Crystal, Space group, Case, lab value, Method, Theoretical energy band gap [eV]
WO2, "Fm-3m, cubic", -, -, PBE+D3(BJ), 0.00
CsCl-type RuAl, -, -2.4% axial strain in the [001] direction, "unstrained RuAl (Pm-3m): band gap 0 eV (metallic, no gap)", DFT (LDA), 0.00